1. CuAlTe2 [P3m1], +1% biaxial strain in the (0001) plane, other dimensions held: PBEsol (remark: without LO-TO splitting) top zone-centre optical mode 350 cm⁻¹
2. monoclinic Al<sub>6</sub>As<sub>6</sub>GaP [Cm, monoclinic]: GFN1-xTB (tight binding) (remark: without LO-TO splitting) top zone-centre optical mode 408 cm⁻¹
3. CsCl-type CsI [Pm-3m]: PBE (remark: without LO-TO splitting) top zone-centre optical mode 47 cm⁻¹ [measured: highest zone-centre phonon 63.7 cm⁻¹ (give or take 1.7)]
4. TaAs [I41md], -0.75% biaxial strain in the (001) plane: PBE (remark: without LO-TO splitting) top zone-centre optical mode 252 cm⁻¹ [measured: unstrained TaAs (non-centrosymmetric body-centred tetragonal, I41md): highest zone-centre phonon 260.9 cm⁻¹ (single crystal, 300 K, polarized Raman scattering)]
5. hexagonal MoSe<sub>4</sub>W [P-6m2, hexagonal], ε = -2.25% along [0001], all other strain components zero: PBE+D3(BJ) (remark: without LO-TO splitting) top zone-centre optical mode 351 cm⁻¹
6. MoWS4 [P-6m2], +1% biaxial strain in the (0001) plane, other dimensions held: GFN1-xTB (tight binding) (remark: doubtful: it relaxed to a cell whose proportions differ from the given one's by over 8%; without LO-TO splitting) top zone-centre optical mode 438 cm⁻¹
7. trigonal Si<sub>5</sub>Sn<sub>3</sub> [P3m1, trigonal]: GFN1-xTB (tight binding) (remark: without LO-TO splitting) top zone-centre optical mode 444 cm⁻¹
8. monoclinic CGe<sub>2</sub>O<sub>6</sub> [C2, monoclinic]: MACE-MPA-0+D3(BJ) (machine-learned potential) (remark: without LO-TO splitting) top zone-centre optical mode 970 cm⁻¹